crystal & space group & expt. & functional & remark & result \\
\hline
chalcopyrite TlAgSe$_{2}$ & - & - & PBEsol & - & G$_{H}$ 12.86 GPa; VRH Young's modulus 35.52 GPa; elastic constant C$_{11}$ 58.57 GPa; elastic constant C$_{12}$ 45.17 GPa; elastic constant C$_{13}$ 44.97 GPa; elastic constant C$_{33}$ 59.72 GPa \\
Sn$_{3}$CdS$_{4}$ & P4/mmm, no. 123 & - & PBEsol & - & G$_{H}$ 28.77 GPa; VRH Young's modulus 74.87 GPa; elastic constant C$_{11}$ 98.20 GPa; elastic constant C$_{12}$ 61.62 GPa; elastic constant C$_{13}$ 24.28 GPa; elastic constant C$_{33}$ 148.1 GPa \\
PbAg$_{4}$SiS$_{6}$ & Cm, no. 8 & - & MACE-MPA-0 (machine-learned potential) & - & G$_{H}$ 9.98 GPa; VRH Young's modulus 27.84 GPa; largest normal-mode wavenumber at the simulation cell's Brillouin-zone center 468.2 1/cm; alloy formation enthalpy from the Cmc21 parent compounds Ag$_{2}$PbS$_{3}$ and Ag$_{2}$SiS$_{3}$ -1.159 meV/atom; ν (Hill average) 0.395; polycrystalline longitudinal elastic wave velocity v$_{l}$ 3.416 km/s \\
Sc2AuAg3 & P4mm & - & PET-OMat-S (machine-learned potential) & - & G$_{H}$ 39.26 GPa; VRH Young's modulus 103.2 GPa; elastic constant C$_{11}$ 114.4 GPa; elastic constant C$_{12}$ 87.40 GPa; elastic constant C$_{13}$ 66.37 GPa; elastic constant C$_{33}$ 169.0 GPa \\
Ir$_{2}$CaBaN$_{2}$ & P$\bar{4}$m2, no. 115 & - & PET-MAD-S 1.6 (machine-learned potential) & - & G$_{H}$ 44.22 GPa; VRH Young's modulus 117.5 GPa; elastic constant C$_{11}$ 371.6 GPa; elastic constant C$_{12}$ 47.09 GPa; elastic constant C$_{13}$ 61.88 GPa; elastic constant C$_{33}$ 106.1 GPa \\
Pb3GeS3Se & Pmmm & - & PET-OMAD-S (machine-learned potential) & - & G$_{H}$ 26.54 GPa; VRH Young's modulus 68.76 GPa; ν (Hill average) 0.295; polycrystalline longitudinal elastic wave velocity v$_{l}$ 3.543 km/s; transverse sound velocity v$_{t}$ of the polycrystalline aggregate 1.909 km/s; elastic Debye temperature θ$_{D}$ 217.6 K \\
Cd$_{4}$CaSrO$_{6}$ & C2, no. 5 & - & MACE-MPA-0+D3(BJ) (machine-learned potential) & - & G$_{H}$ 48.39 GPa; VRH Young's modulus 126.8 GPa; largest normal-mode wavenumber at the simulation cell's Brillouin-zone center 451.8 1/cm; alloy formation enthalpy from the C2/m parent compounds SrCa$_{5}$O$_{6}$ and SrCd$_{5}$O$_{6}$ -6.283 meV/atom; ν (Hill average) 0.310; polycrystalline longitudinal elastic wave velocity v$_{l}$ 5.121 km/s \\
Sn$_{2}$Si$_{2}$CGe$_{3}$ & Amm2, no. 38 & - & SevenNet-0 (machine-learned potential) & doubtful: it relaxed to a cell whose proportions differ from the given one's by over 8% & G$_{H}$ 19.81 GPa; VRH Young's modulus 52.85 GPa; largest normal-mode wavenumber at the simulation cell's Brillouin-zone center 514.6 1/cm; ν (Hill average) 0.334; empirical Vickers hardness estimate 2.992 GPa; polycrystalline longitudinal elastic wave velocity v$_{l}$ 4.032 km/s \\
In$_{2}$Sc$_{4}$AsTe & Cmmm, no. 65 & - & PET-OMat-S (machine-learned potential) & - & G$_{H}$ 13.31 GPa; VRH Young's modulus 37.06 GPa; ν (Hill average) 0.392; polycrystalline longitudinal elastic wave velocity v$_{l}$ 3.795 km/s; transverse sound velocity v$_{t}$ of the polycrystalline aggregate 1.599 km/s; elastic Debye temperature θ$_{D}$ 185.6 K \\
Cd4SSe2Te & P3m1 & - & PET-OMat-S (machine-learned potential) & - & G$_{H}$ 15.40 GPa; VRH Young's modulus 41.29 GPa; elastic constant C$_{11}$ 64.33 GPa; elastic constant C$_{12}$ 34.86 GPa; elastic constant C$_{13}$ 29.17 GPa; elastic constant C$_{33}$ 73.29 GPa \\
Cd$_{2}$Hg$_{2}$Se$_{3}$Te & P$\bar{4}$m2, no. 115 & - & PET-OMat-S (machine-learned potential) & - & G$_{H}$ 14.62 GPa; VRH Young's modulus 39.15 GPa; elastic constant C$_{11}$ 65.19 GPa; elastic constant C$_{12}$ 22.09 GPa; elastic constant C$_{13}$ 34.73 GPa; elastic constant C$_{33}$ 50.77 GPa \\
Ni$_{3}$Sc$_{2}$Ca & P4/mmm, no. 123 & - & PET-OMat-S (machine-learned potential) & - & G$_{H}$ 33.36 GPa; VRH Young's modulus 87.46 GPa; elastic constant C$_{11}$ 118.2 GPa; elastic constant C$_{12}$ 57.52 GPa; elastic constant C$_{13}$ 53.09 GPa; elastic constant C$_{33}$ 129.8 GPa \\
TiNbRu6 & P4/mmm & - & PET-MAD-S 1.6 (machine-learned potential) & - & G$_{H}$ 68.39 GPa; VRH Young's modulus 186.9 GPa; elastic constant C$_{11}$ 269.8 GPa; elastic constant C$_{12}$ 216.1 GPa; elastic constant C$_{13}$ 213.5 GPa; elastic constant C$_{33}$ 269.9 GPa \\
AgAl & Pmmn & - & PET-OMAD-S (machine-learned potential) & - & G$_{H}$ 45.48 GPa; VRH Young's modulus 118.2 GPa; ν (Hill average) 0.300; polycrystalline longitudinal elastic wave velocity v$_{l}$ 4.783 km/s; transverse sound velocity v$_{t}$ of the polycrystalline aggregate 2.556 km/s; elastic Debye temperature θ$_{D}$ 336.8 K \\
RhClIBr & C2 & - & optB88-vdW & - & G$_{H}$ 10.26 GPa; VRH Young's modulus 26.66 GPa; largest normal-mode wavenumber at the simulation cell's Brillouin-zone center 280.8 1/cm; ν (Hill average) 0.299 \\
ZnLiRbF$_{6}$ & P312, no. 149 & - & PBEsol & - & G$_{H}$ 8.91 GPa; VRH Young's modulus 24.08 GPa; elastic constant C$_{11}$ 39.50 GPa; elastic constant C$_{12}$ 25.09 GPa; elastic constant C$_{13}$ 18.83 GPa; elastic constant C$_{33}$ 38.41 GPa \\
ZnPt$_{2}$Y$_{3}$ & P4/mmm, no. 123 & - & MACE-MPA-0 (machine-learned potential) & - & G$_{H}$ 33.87 GPa; VRH Young's modulus 89.31 GPa; elastic constant C$_{11}$ 132.1 GPa; elastic constant C$_{12}$ 65.88 GPa; elastic constant C$_{13}$ 61.53 GPa; elastic constant C$_{33}$ 102.7 GPa \\
Mg$_{8}$Te$_{7}$O & P3m1, no. 156 & - & PBEsol & - & G$_{H}$ 12.13 GPa; VRH Young's modulus 33.06 GPa; largest normal-mode wavenumber at the simulation cell's Brillouin-zone center 433.2 1/cm; alloy formation enthalpy from the P63mc parent compounds MgTe and MgO 85.61 meV/atom; ν (Hill average) 0.362; polycrystalline longitudinal elastic wave velocity v$_{l}$ 3.792 km/s \\
Ge$_{3}$Ga$_{3}$Sb$_{3}$Se$_{2}$S & P31m, no. 157 & - & HSE06+D3(BJ) & - & G$_{H}$ 23.70 GPa; VRH Young's modulus 58.41 GPa; largest normal-mode wavenumber at the simulation cell's Brillouin-zone center 310.6 1/cm; alloy formation enthalpy from the P3m1 parent compounds GeGaSbSe and GeGaSbS -1.390 meV/atom; ν (Hill average) 0.232 \\
BiCs$_{2}$YSeS$_{3}$ & Pm, no. 6 & - & PET-OMAD-S (machine-learned potential) & - & G$_{H}$ 22.36 GPa; VRH Young's modulus 56.40 GPa; ν (Hill average) 0.261; polycrystalline longitudinal elastic wave velocity v$_{l}$ 3.652 km/s; transverse sound velocity v$_{t}$ of the polycrystalline aggregate 2.077 km/s; elastic Debye temperature θ$_{D}$ 222.2 K \\
TiZnF$_{6}$ & Fm$\bar{3}$m, no. 225 & - & PET-MAD-S 1.6 (machine-learned potential) & - & G$_{H}$ 35.71 GPa; VRH Young's modulus 94.50 GPa; elastic constant C$_{11}$ 197.5 GPa; elastic constant C$_{12}$ 34.98 GPa; elastic constant C$_{44}$ 19.06 GPa; ν (Hill average) 0.323 \\
Sn$_{2}$Sr$_{4}$TeSe$_{5}$ & C2/m, no. 12 & - & MACE-MPA-0 (machine-learned potential) & - & G$_{H}$ 23.69 GPa; VRH Young's modulus 59.25 GPa; ν (Hill average) 0.251; polycrystalline longitudinal elastic wave velocity v$_{l}$ 3.825 km/s; transverse sound velocity v$_{t}$ of the polycrystalline aggregate 2.207 km/s; elastic Debye temperature θ$_{D}$ 230.8 K \\
CuNa$_{2}$RbO$_{2}$ & I4mm, no. 107 & - & PBEsol & - & G$_{H}$ 6.92 GPa; VRH Young's modulus 19.54 GPa; elastic constant C$_{11}$ 71.24 GPa; elastic constant C$_{12}$ 19.07 GPa; elastic constant C$_{13}$ 32.82 GPa \\
Au$_{2}$CaBaP$_{2}$ & P$\bar{3}$m1, no. 164 & - & PET-OMAD-S (machine-learned potential) & - & G$_{H}$ 38.94 GPa; VRH Young's modulus 98.20 GPa; elastic constant C$_{11}$ 152.0 GPa; elastic constant C$_{12}$ 53.69 GPa; elastic constant C$_{13}$ 37.32 GPa; elastic constant C$_{33}$ 85.87 GPa \\
Zn$_{3}$Hg$_{3}$Se$_{4}$Te$_{2}$ & Cm, no. 8 & - & Stillinger-Weber (force field) & - & G$_{H}$ 22.82 GPa; VRH Young's modulus 60.54 GPa; ν (Hill average) 0.327; polycrystalline longitudinal elastic wave velocity v$_{l}$ 3.569 km/s; transverse sound velocity v$_{t}$ of the polycrystalline aggregate 1.811 km/s; elastic Debye temperature θ$_{D}$ 200.9 K \\
NaCl-type GaN & - & GaN (P63mc): shear modulus 118 GPa, Young's modulus 294 GPa, Poisson's ratio 0.183 (298 K), longitudinal speed of sound 7.8 km/s (from the single-crystal elastic constants) & PBEsol & - & G$_{H}$ 153.5 GPa; VRH Young's modulus 377.2 GPa; ΔE relative to the WZ phase 437.2 meV/atom; ν (Hill average) 0.228; polycrystalline longitudinal elastic wave velocity v$_{l}$ 7.685 km/s \\
PtNi$_{3}$Fe$_{2}$ & P4/mmm, no. 123 & - & SevenNet-l3i5 (machine-learned potential) & - & G$_{H}$ 76.11 GPa; VRH Young's modulus 206.3 GPa; elastic constant C$_{11}$ 369.7 GPa; elastic constant C$_{12}$ 130.8 GPa; elastic constant C$_{13}$ 212.1 GPa; elastic constant C$_{33}$ 290.1 GPa \\
RhScLa & P4/nmm, no. 129 & - & PET-MAD-S 1.6 (machine-learned potential) & doubtful: it relaxed to a cell whose proportions differ from the given one's by over 8% & G$_{H}$ 6.04 GPa; VRH Young's modulus 17.63 GPa; elastic constant C$_{11}$ 78.86 GPa; elastic constant C$_{12}$ 62.68 GPa; elastic constant C$_{13}$ 64.06 GPa; elastic constant C$_{33}$ 107.7 GPa \\
PtBr$_{3}$I & C2/m, no. 12 & - & PET-OMAD-S+D3(BJ) (machine-learned potential) & - & G$_{H}$ 17.79 GPa; VRH Young's modulus 45.80 GPa; largest normal-mode wavenumber at the simulation cell's Brillouin-zone center 221.8 1/cm; ν (Hill average) 0.287 \\
Zn$_{2}$YBaGe$_{2}$ & P$\bar{3}$m1, no. 164 & - & MACE-MPA-0 (machine-learned potential) & - & G$_{H}$ 32.89 GPa; VRH Young's modulus 81.54 GPa; elastic constant C$_{11}$ 117.3 GPa; elastic constant C$_{12}$ 27.61 GPa; elastic constant C$_{13}$ 36.29 GPa; elastic constant C$_{33}$ 57.68 GPa \\
Nb11Fe & Immm & - & SevenNet-0 (machine-learned potential) & - & G$_{H}$ 14.95 GPa; VRH Young's modulus 43.62 GPa; ν (Hill average) 0.459; polycrystalline longitudinal elastic wave velocity v$_{l}$ 4.856 km/s; transverse sound velocity v$_{t}$ of the polycrystalline aggregate 1.333 km/s; elastic Debye temperature θ$_{D}$ 173.6 K \\
InAs & P4$_{2}$/mnm, no. 136 & InAs (F-43m): shear modulus 28 GPa, Young's modulus 76 GPa (polycrystal) & PET-OMAD-S (machine-learned potential) & - & G$_{H}$ 14.72 GPa; VRH Young's modulus 40.15 GPa; elastic constant C$_{11}$ 57.53 GPa; elastic constant C$_{12}$ 47.45 GPa; elastic constant C$_{13}$ 35.61 GPa; elastic constant C$_{33}$ 92.37 GPa \\